First-principles data

compound & space group & system & theory & remark & result & lab value \\
\hline
ZnO & - & (10-10) face, 11.2 Å film & DFT (PBE) & - & electron affinity 4.52 eV & electron affinity 4.6 eV ((10-10) face) \\
GeSSe & P3m1 & neutral S vacancy (site 2 of 2), 24-atom cell & LAK & doubtful & net μ$_{spin}$ per cell 0.262 Bohr magnetons; highest spin magnetic moment among all atomic sites 0.040 Bohr magnetons & - \\
rhombohedral MoS$_{2}$ & - & - & PBE+D3(BJ) & - & mean atomic volume 17.2 Å³/atom & volume 17.61 Å³/atom (diffraction) \\
TiNiSi4 & R-3m & Al substituting for Ni, 1 in 4 & DFT (PBE) & doubtful: it includes the strain energy of another functional's geometry & substitutional energy 2.86 eV & - \\
W2MoReSeS7 & - & sheet & MACE-MPA-0 (machine-learned potential) & - & formation energy per atom -0.71 eV atom⁻¹ & - \\
Tl3VS4 & I-43m & I substituting for S, 1 in 16 & DFT (PBE) & - & net μ$_{spin}$ per cell 1 Bohr magnetons; highest spin magnetic moment among all atomic sites 0.894 Bohr magnetons & - \\
RuCuAl$_{4}$ & R-3m & - & revPBE & doubtful: it includes the strain energy of another functional's geometry & formation energy per atom -0.25 eV atom⁻¹ & - \\
Al$_{3}$Ga$_{3}$P$_{2}$As$_{3}$Sb & Cm & - & PET-MAD-S 1.6 (machine-learned potential) & - & formation energy per atom -0.48 eV atom⁻¹ & - \\